Calculated properties

Experimentally, unstrained CsPbBr3 (Pnma) has a hole mass of 0.26 m_e (angle-resolved photoelectron spectroscopy).
Q: What does PBEsol give for cubic CsPbBr3 (cesium lead tribromide) [Pm-3m] (on the lattice of CsHgBr3)?
A: The directionally averaged hole effective mass (harmonic mean) is 0.043 mₑ.

Experiment gives GaAs (F-43m) a bulk modulus of 76 GPa (polycrystal, 298 K).
Q: What does GFN1-xTB (tight binding) give for rock salt gallium(III) arsenide?
A: The bulk elastic modulus is 68 GPa.